Calculated properties

trigonal Al5GaP5Sb in P3m1 by optB88-vdW (remark: doubtful: the gap is so narrow that the bands may be crossed or inverted) => computed smallest direct gap 0.167 eV
Bi2OS2 in P4/nmm, +3% biaxial strain in the (110) plane by rVV10 => computed smallest direct gap 0.922 eV; vs measured: Bi2OS2 (P4/nmm): optical gap 0.99 eV (from a Tauc plot that assumes a direct transition, at an unstated temperature, by diffuse reflectance, on a powder)
BaSrMgMoO6 in F-43m, at 5 GPa by HSE06 hybrid DFT => computed smallest direct gap 3.548 eV
rhombohedral Mg2SeTe4Zn3 in R3m by HISS => computed smallest direct gap 2.558 eV
rhombohedral B2CdO6Pb in R-3, +2.4% biaxial strain parallel to (10-10) by DFT (PBEsol) => computed smallest direct gap 1.625 eV
rhombohedral Mg4O5Zn in R-3m by SCAN => computed smallest direct gap 4.172 eV
rhombohedral S2Sb2Se in R3m by HSE06+D3(BJ) => computed smallest direct gap 0.485 eV, hole mass (harmonic mean over directions) 0.315 m_e; vs measured: S2Sb2Se (alloy, Pnma): band gap 1.42 eV (film, optical transmission)
trigonal AlN2Sc in P3m1 by RS-DDH => computed smallest direct gap 4.597 eV
orthorhombic FHOZn in Pmn21 by evGW0@r²SCAN => computed smallest direct gap 6.267 eV
tetragonal Cu2HgSnTe4 in I-42m, +0.75% biaxial strain parallel to (001) by r²SCAN0 => computed smallest direct gap 1.246 eV, energy relative to the unstrained cell 0.715 meV/atom, mean in-plane stress, positive in tension 0.510 GPa
orthorhombic InN4Sc2Y in Cmmm by M06 => computed smallest direct gap 2.523 eV
monoclinic BeCdSSe in Cm by PBEsol+D3(BJ) => computed smallest direct gap 1.380 eV
tetragonal AgMgRbTe2 in I-4m2, using the CsMgAgTe2 cell parameters by LC-ωPBE => computed smallest direct gap 6.769 eV
monoclinic BiC2O3 in C2/m by TPSSh => computed smallest direct gap 3.481 eV
monoclinic F2NbO8TaZr2 in P2, +1.5% biaxial strain parallel to (001) by DFT-LDA => computed smallest direct gap 3.239 eV
trigonal Cu3ORbSe in P3m1 by HSE06 hybrid DFT => computed smallest direct gap 2.556 eV